r2SCAN gives Bi2FeRuO6 (R3) (remark: doubtful: it includes the strain energy of another functional's geometry) a mixing enthalpy with respect to R3c BiRuO3 and R3c BiFeO3 of -27.28 meV/atom.
PBEsol gives the (001) surface of IrGe (Pnma) (9.4 Å film) a γ_surf of 1.73 J/m².
Experimentally, SnO2 (P42/mnm) has a volume of 11.92 Å³/atom (diffraction). MACE-MPA-0+D3(BJ) (machine-learned potential) gives tetragonal rutile SnO2 a volume of 12.3 A^3/atom.
PBEsol predicts that LuScGe2O7 (C2) has a volume of 12.9 A^3/atom.
r2SCAN+D3(BJ) gives a sheet of BiSbSTe2 (R3m) (1 layer) (remark: doubtful) an IP of 5.27 eV.
PBE gives B2 ScCu (Pm-3m) a D(E) averaged from about 0.4 eV below to about 0.4 eV above E_F of 0.821 states/eV per atom, a direction-averaged ω_p of 5.110 eV and a ρ × λ (directional average) of 9.854 10⁻¹⁶ Ω m².
LDA gives GeSc2Te4 (I-4m2) a volume of 27.4 A^3/atom.
PBE+D3(BJ) gives ordered SnSe1.25S0.75 (Cm) an average interlayer spacing of 5.944 Å.
Stillinger-Weber (force field) gives ordered Cd0.6Zn0.3Hg0.1Se0.2Te0.8 (C2) an aggregate shear-wave velocity V_S of 1.863 km/s and a Debye temperature from elastic wave velocities of 197.6 K.
revPBE gives Ga substituting for Pt in IrPt4 (I4/m) (25% Ga) a D(E) averaged from about 0.4 eV below to about 0.4 eV above E_F of 0.960 states/eV per atom.
PBEsol gives WC-type NbN(11-20) surface (10.3 Å thick film) an average nearest-neighbor distance ⟨d_NN⟩ of 2.152 Å, a slab thickness between the outermost nuclei of 8.613 Å and a minimum atomic pair distance r_min of 2.044 Å.
PBEsol gives MgW (Cmmm) (biaxially strained by -1.5% in the (001) plane) a cell length a of 3.294 Å, a lattice parameter b of 4.169 Å and a c-axis lattice parameter of 4.729 Å.